formula  space group  system  theory  remark  result  experiment
AsO2  Pnma, #62  -  r2SCAN+rVV10  -  enthalpy of formation -1.28 eV per atom  As2O4 (phase not stated): formation enthalpy -734.8 kJ/mol (298 K)
Y4C5  Pbam, #55  -  GGA-PBEsol  -  net magnetization 0.00 μB/atom  -
TaLu3O7  C222_1, #20  substitutional Zr impurity at the Lu site  the study of a defect in HSE06 (with r2SCAN's lattice and size correction)  -  HSE06 donor ionization energy 1.19 eV; acceptor transition level of the defect above the valence band maximum (HSE06) 3.93 eV; deepest defect energy level above the VBM or below the CBM, whichever is closer (DFT-HSE06) 1.19 eV  -
LiVP4O12·6H2O  P-1, #2  -  r2SCAN+rVV10  the magnetic order is undecided  net magnetization 0.06 μB/atom  -
NaKS2  P-62m, #189  substitutional P impurity at the S site  the study of a defect (r2SCAN+rVV10, against HSE06's band edges)  -  defect formation energy at mid-gap under the most favorable growth conditions 2.94 eV  -
WMo  Fd-3m  interstitial N  r2SCAN meta-GGA  -  relaxation volume of one N interstitial 8.4 Å3; M_tot(host cell + one N atom) − M_tot(host cell) 0.00 μ_B  -
Ir7Cr3  Amm2, #38  -  r2SCAN meta-GGA  -  bulk modulus B 276 GPa  -
TaBaO2N  P4/mmm, #123  -  HSE06 hybrid DFT  -  calculated smallest direct gap 1.55 eV  -
Cd3MgTe4  Amm2, #38  -  the study of doping limits (r2SCAN+rVV10, against HSE06's band edges)  -  n-type Fermi-level pinning position below the conduction band edge -0.12 eV; p-type Fermi-level pinning energy above the valence-band maximum 0.00 eV  -
AlTi3C4  Pm-3m, #221  dilute-limit Mg incorporation  r2SCAN meta-GGA  -  dilute heat of solution of Mg 1.25 eV; dissolution energy of magnesium at saturation 1.43 eV; Mg solute misfit volume ΔV 3.5 Å3  -
ZrTe  P-6m2, #187  (21-31) facet  r2SCAN meta-GGA  -  surface formation energy 0.95 J/m^2  -
double perovskite TaAlSr2O6  Fm-3m, #225  -  HSE06 hybrid DFT  -  calculated smallest direct gap 5.28 eV; calculated Eg^SOC 5.18 eV; density ρ 6.76 g/cm^3; energy relative to competing phases -38 meV atom⁻¹  -
Re2N  P63/mmc  -  DFT-LDA  -  density ρ 19.25 g/cm^3; energy relative to competing phases 24 meV atom⁻¹; electronic DOS g(EF) 0.37 per eV per atom  -
CaPd2Cu3  P6/mmm  (21-30) surface  r2SCAN meta-GGA  -  work function 3.68 eV  -
Ge2Te3  R-3m, #166  (0001) facet  r2SCAN+rVV10  -  work function 5.00 eV  -
Sc2CsBr6  C2/m, #12  -  r2SCAN+rVV10  -  enthalpy of formation -1.92 eV per atom  -
CuZn2InSe4  I-42m  -  the study of doping limits (r2SCAN, against HSE06's band edges)  -  n-type Fermi-level pinning position below the conduction band edge 0.17 eV; p-type Fermi-level pinning energy above the valence-band maximum 0.29 eV; larger of the n-type and p-type doping limits 0.29 eV  -
Gd2AsI2  P-3m1, #164  -  r2SCAN+rVV10  -  modulus of rigidity (G) 17 GPa; Young's modulus 44 GPa  -
K3SbS4  I-43m, #217  -  r2SCAN meta-GGA  -  volume 29.1 Å^3/atom  K3SbS4 (Cmc21): volume 29.12 Å³/atom (diffraction)
BiOS  I4/mmm, #139  (101) facet  HSE06, as a correction to r2SCAN+rVV10  about 1.1 eV more on a face of like energy  ionization energy I from DFT-HSE06 4.47 eV; E_vac − E_CBM (HSE06, most stable face) 3.36 eV  -
chalcopyrite AlAgSe2  -  -  HSE06 hybrid DFT  -  calculated bandgap energy 2.35 eV  band gap 2.55 eV
TiSb2  I4/mcm, #140  (112) facet  r2SCAN+rVV10  -  work function 4.51 eV  -
L12 Pd3Lu  -  -  r2SCAN meta-GGA  -  enthalpy of formation -0.92 eV per atom  -
PtMgGd  P-62m, #189  -  r2SCAN meta-GGA  -  bulk modulus B 88 GPa  -